Calculated properties

* LiAg2Cl3 (space group Fmmm): revTPSS onset of strong absorption (10 per μm) 3.539 eV, reflectance at 589 nm 14.13 %, refractive index at 589 nm 2.205, extinction coefficient at 589 nm 0.000, refractive index at 193 nm 2.007, extinction coefficient at 193 nm 0.776
* Hf3FeRh2 (space group P4/mmm): RPA@PBEsol (remark: doubtful: it includes the strain energy of another functional's geometry) formation energy -0.64 eV per atom
* ordered In0.2Ga0.8P0.6Sb0.4 (space group Imm2), +1.6% uniaxial strain along [001]: HSE volume 24.7 Å³ per atom
* C20H16Br2 (space group P-1), +1.6% biaxial strain in the (001) plane: HSE06+D3 volume 10.9 Å³ per atom [experiment: unstrained C20H16Br2 (P-1): volume = 10.60 Å³/atom (133 K, diffraction)]
* TaNbW6 (space group Cmmm): r²SCAN volume 16.4 Å³ per atom
* Mn2FeCo4Ni5 (space group Pmm2): MACE-MPA-0 (machine-learned potential) (remark: without LO-TO splitting) highest zone-center phonon frequency 257 cm⁻¹
* Mn2AlB2 MAB phase (space group Cmmm), -1.2% biaxial strain in the (100) plane: optPBE-vdW density of states within about 0.2 eV of the Fermi level 0.525 states/eV per atom, spin polarisation near the Fermi level 8.63 %, largest spin moment on one atom 0.262 μB, energy relative to the unstrained cell 3.991 meV/atom, mean in-plane stress, positive in tension -5.801 GPa [experiment: unstrained Mn2AlB2 (Cmmm): ordered moment = 0.71 μB (for Mn, 1.6 K, neutron powder diffraction)]
* Ta2TiVO8 (space group Cmmm): r²SCAN-L calculated band gap 0.00 eV
* Mo5Ru3Ni2 (space group Cm), at 2.5 GPa: HSE calculated band gap 0.00 eV
* KAlBiH (space group P3m1): r²SCAN+D3(BJ) volume 25.6 Å³ per atom
* MgBH5 (space group C2/c): SevenNet-l3i5 (machine-learned potential) lowest optical phonon at the zone centre (negative if imaginary) -91.24 cm⁻¹
* Pt (space group Fm-3m): r²SCAN volume 15.3 Å³ per atom [experiment: volume = 15.08 Å³/atom (diffraction)]
* TiPdGe (space group P-62m), +2% uniaxial strain along [1-100]: GGA-PBEsol volume 15.3 Å³ per atom [experiment: unstrained TiPdGe (P-62m): volume = 15.52 Å³/atom (293 K, diffraction)]
* phosphorus (space group I4/mmm): rev-vdW-DF2 (remark: doubtful) mean Fermi velocity 12.33 10⁵ m/s
* Mn3Ni5 (space group Cmmm): MEAM (force field) (remark: doubtful: it relaxed to a cell whose proportions differ from the given one's by over 8%) bulk modulus 167 GPa
* carbon diselenide (space group Cmce): LDA calculated band gap 1.76 eV
* Y3Tl (space group Pm-3m), -0.75% biaxial strain in the (111) plane: r²SCAN calculated band gap 0.00 eV
* Sr2SH2 (space group P-3m1): sX-LDA calculated band gap 2.24 eV
* C13H12N2O2 (space group P-1), at 2 GPa: r²SCAN+D3(BJ) lowest optical phonon at the zone centre (negative if imaginary) 63.34 cm⁻¹
* pyrochlore Lu2V2O7, at 8 GPa: LAK net magnetic moment 0.18 μB per atom [experiment: Lu2V2O7 (pyrochlore, Fd-3m) at ambient pressure: saturation moment per atom = 0.169 μB (4.2 K)]
* Ba2PrRuO6 (space group P4/mmm), +1.5% uniaxial strain along [100]: GGA-PBEsol (remark: doubtful: the run may have ended in a false, metastable or unconverged electronic or spin state) density of states within about 0.2 eV of the Fermi level 0.926 states/eV per atom, spin polarisation near the Fermi level -15.73 %, largest spin moment on one atom 1.025 μB, energy relative to the unstrained cell 13.89 meV/atom, uniaxial stress, positive in tension 3.477 GPa [experiment: unstrained Ba2PrRuO6 (P21/c): ordered moment = 2.2 μB (powder, for Pr, 7 K, neutron diffraction)]
* Pb4GaTaO8 (space group Cmmm), at 6 GPa: HSE calculated smallest direct gap 2.601 eV, hole mass (harmonic mean over directions) 0.521 m_e
* CoAl6 (space group R-3m), no spin: GGA-PBEsol density of states within about 0.4 eV of the Fermi level 0.510 states/eV per atom, energy relative to the ferromagnetic start 14.53 meV per Co atom
* CuAl2-type iron distannide, +4.5% shear strain between [100] and [001]: r²SCAN calculated band gap 0.00 eV